DFT results

compound	symmetry	case	theory	remark	calculated smallest direct gap [eV]	lab value
monoclinic ZrPtSe₄	No. 10	+2.25% shear strain between [001] and [010]	rev-vdW-DF2	doubtful: the gap is so narrow that the bands may be crossed or inverted	0.473	-
monoclinic Sn₇ZnS₈	No. 8	-	rev-vdW-DF2	-	0.853	-
monoclinic SnSi₁₁	No. 8	+1.5% biaxial strain in the (001) plane	GFN1-xTB (tight binding)	-	0.439	-
cubic BaZrO3	Pm-3m	-1.6% uniaxial strain along [110]	HSE06@PBE	-	5.162	unstrained BaZrO3 (cubic perovskite, Pm-3m): smallest direct gap 4.86 eV (UV-visible transmittance)
trigonal WMoSe₃Te	No. 156	-2.25% uniaxial strain along [1-100]	LDA	-	1.157	-
alpha-Li₂O	-	+2.4% biaxial strain in the (110) plane	GW (G0W0@PBE)	-	7.469	-
hexagonal CsLiS	No. 194	-	GW (G0W0@PBE)	-	3.961	-
TaSbO5	Cmcm	at 1.5 GPa	HSE06@PBE	-	2.902	-
ZrPdSn	F-43m	+0.75% biaxial strain in the (111) plane	GW (G0W0@PBE)	-	1.517	-
Y2TaNbO8	C2	-	PBE	-	3.848	-
rhombohedral Mg₂AsI	No. 160	-	r2SCAN	-	1.189	-
orthorhombic ZrTi₃O₈	No. 21	+2.4% biaxial strain in the (010) plane	r2SCAN	-	2.446	-
monoclinic GaAl₂PAs₂	No. 8	-	HSE06	-	2.284	-
MgO	-	-	HSE06	-	6.235	band gap 7.6 eV
tetragonal LuTaO₄	No. 115	at 3 GPa	PBE0@PBE	-	5.868	-
Mg3CdO4	Pm-3m	-2% biaxial strain in the (001) plane	HSE06@PBE	-	4.921	-
ScSbSe₂Te	-	2D sheet, +0.5% biaxial strain in its plane	LDA	-	0.618	-
orthorhombic Ge₅Si	No. 44	-0.75% biaxial strain in the (001) plane	GFN1-xTB (tight binding)	-	0.524	-
ScInAlGaO6	R3	-2.25% biaxial strain in the (0001) plane	vdW-DF	-	3.463	-
cubic NaLiTa₂O₆	No. 225	at 2.5 GPa	HSE06@PBE	-	4.155	-
trigonal GaAlPSb	No. 156	-	PBEsol	-	0.300	-
monoclinic ZrHf₂SiO₈	No. 6	-	r2SCAN	-	3.266	-
monoclinic W₄SSe₆Te	No. 8	-2.25% biaxial strain in the (100) plane	r2SCAN+D3(BJ)	-	1.333	-
rhombohedral BaAl₂HfO₆	No. 155	-	PBEsol	-	3.202	-